First-principles data

Crystal & Space group & Case & Theory & Remark & Calculated E_g [eV] & observed \\
\hline
Sn2GeSi & P-4m2 & +3% uniaxial strain along [001] & DFT-r2SCAN & doubtful: the gap is so narrow that the bands may be crossed or inverted & 0.1 & - \\
trigonal C₂Cs₂Pd & No. 164 & - & DFT (LDA) & - & 1.6 & - \\
HfWMoC2 & R3m & - & DFT (LDA) & - & 0.0 & - \\
trigonal carborundum (SiC) & No. 156 & -1% uniaxial strain along [1-100] & DFT (LDA) & - & 0.4 & unstrained SiC (4H, P63mc): band gap = 3.2 eV (300 K) \\
trigonal GaN₃Sc₂ & No. 164 & on the lattice of Sc2InN3 & DFT-r2SCAN & - & 1.3 & - \\
trigonal BeSeTeZn & No. 156 & -0.5% biaxial strain in the (0001) plane & DFT-PBEsol & - & 1.3 & - \\
γ-CuBr & F-43m & at 2 GPa & B3LYP & - & 1.9 & CuBr (zincblende, F-43m) at ambient pressure: band gap = 2.99 eV \\
cubic BiLi₂Na & No. 225 & - & DFT-r2SCAN & - & 0.9 & - \\
B1 lithium chloride & - & - & DFT-r2SCAN & - & 7.4 & band gap = 9.4 eV \\
NaCl-type strontium monotelluride & - & - & HSE06+D3(BJ) & - & 2.4 & smallest direct gap = 3.6 eV (optical spectroscopy) \\
trigonal Pb₂STe₂Zn & No. 164 & on the lattice of Pb2SnSTe2 & DFT (LDA) & - & 0.0 & - \\
alpha-elemental boron & - & - & r2SCAN0 & - & 2.7 & B (β-rhombohedral, R-3m): band gap = 1.56 eV (intrinsic, approximate) \\
layered lithium cobaltate & No. 166 & +2.4% biaxial strain in the (0001) plane & DFT-PBEsol & doubtful & 0.9 & - \\
cubic lutetium dihydride (LuH₂) & No. 225 & on the lattice of LaH2 & DFT-r2SCAN & - & 0.0 & unstrained LuH2 (cubic fluorite, Fm-3m): band gap = 0 eV (metallic, no gap) \\
ThCr2Si2-type As₂BaPd₂ & - & - & TPSS & - & 0.0 & band gap = 0 eV (a metal, no gap) \\
tetragonal ordered Sc₀.₅In₀.₅N & No. 122 & - & DFT-r2SCAN & - & 2.3 & - \\
rhombohedral AlBN₂ & No. 160 & -3% biaxial strain in the (11-20) plane & mBJ & - & 4.4 & - \\
cubic ordered Ba₀.₂₅Ca₀.₇₅S & No. 221 & - & B3LYP & - & 3.5 & - \\
Ruddlesden-Popper dibarium stannate & - & - & HSE06@PBE & - & 4.4 & - \\
rutile tin(IV) oxide & - & - & HSE06@PBE & - & 2.8 & band gap = 3.6 eV (bulk) \\
α-N₂SZr₂ & - & - & WC & - & 0.5 & N2SZr2 (P63/mmc): optical gap = 2.9 eV (film, nanostructure, 99 nm, ellipsometry) \\
cubic BaF2 & Fm-3m & - & HSE06@PBE & - & 8.9 & band gap = 11.0 eV (cubic fluorite) \\
rocksaline MgMoN₂ & - & -1% biaxial strain in the (0001) plane & DFT (LDA) & - & 0.9 & - \\
zincblende aluminum monophosphide & No. 216 & - & DFT-r2SCAN & - & 1.9 & band gap = 2.43 eV (zincblende, 300 K, indirect) \\